Crystal & Space group & System & measured & Theory & Remark & Result \\
\hline
B2O3 & R-3c & +3% isotropic strain within the (0001) plane & unstrained B2O3 (phase not stated): band gap = 9.0 eV & r2SCAN & - & calculated band-gap energy 5.06 eV \\
InSc2F9 & Cmmm & - & - & PET-MAD-S 1.6 (machine-learned potential) & - & heat of formation -3.79 eV atom⁻¹ \\
GeSb2O6 & P-31m & - & - & LDA & - & B_0 114 GPa \\
BaS2 & C2/c & +1% isotropic strain within the (001) plane & BaS2 (C2/c): band gap = 2.72 eV (nanostructure, diffuse reflectance) & HSE06@PBE & - & calculated band-gap energy 2.62 eV \\
ScNbO4 & Cmmm & +3% [010] uniaxial strain & - & PBE & - & maximum first-shell O–neighbour separation r_max 2.255 Å; mean ε_trans -0.321 % \\
Pd3Ni4 & R3m & ferromagnetic & - & LDA & - & density of states within about 0.4 eV of the Fermi energy 1.549 states/eV per atom; spin polarisation of the electronic states near the Fermi level -54.69 %; largest on-site spin moment 0.771 Bohr magnetons \\
beta-tridymite SiO2 & - & at a pressure of 4 GPa & SiO2 (P63/mmc) at ambient pressure: volume = 15.23 Å³/atom (diffraction) & non-SCC DFTB (tight binding) & - & atomic volume 15.8 Å^3/atom \\
MnFeNi & I4mm & +2.25% uniaxial strain along [001] & - & PET-OMat-S (machine-learned potential) & not the ground state & strain-induced change in total energy 2.755 meV/atom; uniaxial tensile stress (negative in compression) 3.817 GPa \\
LaNdBi2 & R-3m & (0001)-plane biaxial strain: +3%, cell clamped out of plane & - & PBE & - & ⟨d_NN⟩ 3.369 Å; shortest bond length from La to its first coordination sphere 3.388 Å; maximum first-shell La–neighbour separation r_max 3.388 Å \\
BAl3N4 & Pm & - & - & PBEsol & - & heat of formation -1.45 eV atom⁻¹ \\
SiPBr & Ima2 & +3% [001] uniaxial strain & - & GW (G₀W₀@PBEsol) & - & calculated minimum direct band gap 2.216 eV \\
ordered Hg0.5Zn0.5S & P3m1 & -1.2% isotropic strain within the (0001) plane & - & LDA & - & calculated band-gap energy 0.47 eV \\
CuAu-ordered AlGaAs2 & P-4m2 & +3% biaxial strain in the (110) plane & - & PBEsol & - & strain-induced change in total energy 12.76 meV/atom; average in-plane stress (tensile positive) 2.968 GPa \\
NiWF6 & R-3 & - & - & PET-OMat-S (machine-learned potential) & - & B_0 24 GPa \\
ordered Si0.5Ge0.25Sn0.25 & P-6m2 & +2.4% isotropic strain within the (0001) plane & - & GFN1-xTB (tight binding) & - & atomic volume 25.5 Å^3/atom \\
NbSiC2 & P63mc & - & - & PET-OMAD-S (machine-learned potential) & - & elastic tensor component C44 47.49 GPa \\
LiTaO3 & Pnma & - & - & PBEsol & - & electron band mass 1.00 m₀ \\
Hf3GeO8 & Pmm2 & - & - & PBEsol & - & atomic volume 10.7 Å^3/atom \\
LuCuPF & R3m & - & - & PBE & - & atomic volume 15.7 Å^3/atom \\
Ru3HgC & Pm-3m & - & - & PET-OMat-S (machine-learned potential) & - & B_0 227 GPa \\
HfNbCl6 & Fm-3m & - & - & RPBE & - & density of states within about 0.2 eV of the Fermi energy 0.768 states/eV per atom; Voigt–Reuss–Hill shear modulus 25.39 GPa; aggregate Young's modulus Y (VRH) 65.45 GPa; elastic tensor component C11 128.5 GPa; elastic tensor component C12 13.29 GPa; elastic tensor component C44 13.60 GPa \\
Ge2SiN4 & Pm & - & - & r2SCAN & - & atomic volume 11.6 Å^3/atom \\
ordered AlP0.5As0.5 & P3m1 & - & - & PBE+D3 & - & electron band mass 0.42 m₀ \\
MgGeN2 & P3m1 & [1-100], [0001] shear strain component = +2.25% & - & PET-MAD-S 1.6+D3(BJ) (machine-learned potential) & - & strain-induced change in total energy 1.289 meV/atom; shearing stress 1.515 GPa \\